DFT results

BaCN$_2$ (barium carbodiimide) (space group R-3m) was studied in HSE06, of the electrons alone, at long wavelengths, where its double refraction equals 0.386 and its refractive index equals 1.734.

Tl$_4$CaF$_6$ (space group R-3c) was studied in DFT-r2SCAN, where its volume per atom equals 19.9 Å³/atom.

CsHg2ScCl6 (space group I-4m2) was studied in r²SCAN+rVV10, where its calculated min. direct gap equals 2.13 eV.

Within r²SCAN+rVV10, orthorhombic potassium tetrathioantimonate is found to have an enthalpy of formation of -1.08 eV per atom.

Within DFT-r2SCAN, LaTaON$_2$ (lanthanum tantalum oxynitride) (space group Cc) is found to have an ε$_∞$ of 8.83, a lowest optic-mode frequency ω$_{opt}$,min of 74 cm-1, a maximum zone-center phonon frequency with LO-TO splitting of 970 cm-1, a largest principal refractive index of 3.18 and a maximum principal value of the tantalum Born effective charge tensor of 9.42 e.

Within a learned potential, on a structure that the potential relaxed and DFT didn't, Zr$_3$ZnAl (space group Cmmm) is found to have a V$_{MLIP}$ (MLIP-relaxed geometry, not DFT-relaxed) of 19.55 Å³/atom, an E$_f$ (MLIP energy and geometry, not DFT-relaxed) of -0.298 eV per atom and a machine-learned force field energy above the hull of competing phases (MLFF-optimised geometry, not optimised by DFT) of 51 meV/atom.

pyrite-type zinc diselenide was studied in DFT-r2SCAN, where its dimensionless Fröhlich parameter α (electrons) equals 0.84, its large electron polaron binding energy equals 18.1 meV, its Fröhlich coupling constant for holes equals 0.97, its large hole polaron binding energy equals 21.0 meV, its mean longitudinal optical phonon energy ħω_LO equals 21 meV and its electronic dielectric constant used for the polaron calculation equals 10.26.

Within r²SCAN+rVV10, cinnabar-type mercuric telluride is found to have a volume per atom of 30.8 Å³/atom. As measured, HgTe (F-43m) has a volume of 33.70 Å³/atom (diffraction).

WTe (space group P6$_3$/m) was studied in r²SCAN+rVV10, where its volume per atom equals 27.3 Å³/atom.

Pd$_2$ICl$_3$ (space group P1) (temperature: 300, bands: hse06, doping: 19) was studied in r²SCAN's bands fitted to HSE06's (with spin-orbit coupling), where its band gap (+) or band overlap (−) of the band structure used, in HSE06 with SOC equals 1.33 eV.

HgTiO3 (space group R3c) was studied in DFT-r2SCAN, where its volume per atom equals 11.5 Å³/atom.

Within DFT-HSE06, Pb$_2$MgZnTe$_4$ (space group P3m1) is found to have a calculated energy gap of 1.59 eV.

Rb2NiCl6 (space group I4/mmm) was studied in r²SCAN+rVV10, where its volume per atom equals 24.6 Å³/atom.

NaBO2 (space group R-3c) was studied in DFT-PBEsol, where its magnetization M equals 0.00 Bohr magnetons per atom.

PtN$_2$ (platinum dinitride) (space group Pa-3) was studied in DFT-r2SCAN, where its volume per atom equals 9.3 Å³/atom.

Tl3FeF6 (space group Fm-3m) was studied in r²SCAN+U, at 0 K, by one route, where its spontaneous polarization equals 0.0 μC/cm2.